1. In₈P₃As₅ (#38), ordered Amm2 structure with 42% unlike-atom pairs: hybrid DFT (HSE06) theoretical smallest direct gap 0.716 eV
2. LaTaN2O (Fmmm): DFT-PBEsol theoretical smallest direct gap 0.780 eV [observed: LaTaN2O (alloy, Imma): band gap 2.0 eV (optical measurement)]
3. Cd2SSe (Pm), -1% uniaxial strain along [100]: DFT-PBEsol hole effective mass m_h* harmonically averaged over directions 0.235 mₑ, strain energy 0.454 meV atom⁻¹, σ (uniaxial, tension positive) -0.450 GPa
4. HfCoNiSi2 (I-4m2), -2.4% biaxial strain in the (001) plane: PET-OMat-S (machine-learned potential) strain energy 11.94 meV atom⁻¹, ⟨σ_∥⟩ (tension positive) -6.207 GPa
5. PtNiSi (#194), under 10 GPa pressure: DFT-PBE N(E_F) 0.512 states/eV per atom
6. β-ferrous telluride: DFT (LDA) (remark: doubtful) E_f -0.1 eV per atom
7. germanium, under 3 GPa pressure: GFN1-xTB (tight binding) polycrystalline longitudinal sound velocity 4.994 km s⁻¹, S-wave velocity of the polycrystalline material 2.527 km s⁻¹, elastic Debye temperature θ_D 294.6 K [observed: Ge (Fd-3m) at ambient pressure: longitudinal speed of sound 5400 m/s (low frequency), transverse speed of sound 3.18 km/s (298 K, quasi-isotropic), Debye temperature 374 K (compiled low-temperature limit)]
8. HfTi₃O₈ (#115), sheared by +6.75% between the [110] and [001] axes: DFT-PBE (remark: doubtful: the cells may differ in a second way, such as a distortion that only some of them made, so their differences needn't come from the stated change) strain energy 6.425 meV atom⁻¹